First-principles data

With DFT-r2SCAN, we obtain for Ge6SiC5 (Cm, monoclinic) (at 8 GPa) a volume of 13 Å³ per atom.

With CHGNet 0.3.0 (machine-learned potential), we obtain for TiWO4 (titanium tungsten oxide) (Cmmm, orthorhombic) (remark: doubtful: it relaxed to a cell whose proportions differ from the given one's by over 8%) a volume of 12 Å³ per atom.

In the lab, RhIn (Pm-3m) shows a volume of 16.32 Å³/atom (diffraction). Calculations on CsCl-type RhIn (Pm-3m) with SevenNet-0 (machine-learned potential) yield a volume of 17 Å³ per atom.

Measurements on CdSe (P63mc) find a volume of 28.05 Å³/atom (diffraction). Calculations on wurtzite cadmium selenide (P63mc, hexagonal) with DFT-PBE yield a volume of 30 Å³ per atom.

In the lab, K2Te (Fm-3m) shows a volume of 46.50 Å³/atom (diffraction). With WC, we obtain for antifluorite potassium telluride a volume of 44 Å³ per atom.

With PBE+D3, we obtain for Al4TeSe2S (P3m1) a volume of 26 Å³ per atom.

Calculations on Gd6Cu16Ge7 (gadolinium copper germanide) (Fm-3m, cubic) with PBE+U yield a volume of 16 Å³ per atom.

With SevenNet-0 (machine-learned potential), we obtain for TaSbO5 (Pm, monoclinic) ((100) plane strained biaxially by -0.8%) a volume of 14 Å³ per atom.

In the lab, Mg2B2O5 (P-1) shows a volume of 9.57 Å³/atom (diffraction). Calculations on triclinic magnesium pyroborate with SevenNet-l3i5+D3(BJ) (machine-learned potential) yield a volume of 10 Å³ per atom.

In the lab, Li2AuSn (F-43m) shows a volume of 16.68 Å³/atom (diffraction). With DFT-PBEsol, we obtain for Li2AuSn intermetallic (F-43m, cubic) a volume of 17 Å³ per atom.

With DFT-PBEsol, we obtain for TiMoN2 (titanium molybdenum nitride) (P-3m1, trigonal) a volume of 10 Å³ per atom.

Calculations on RhCu intermetallic (P-6m2, hexagonal) ((0001) plane strained biaxially by +1%) with CHGNet 0.3.0 (machine-learned potential) yield a volume of 13 Å³ per atom.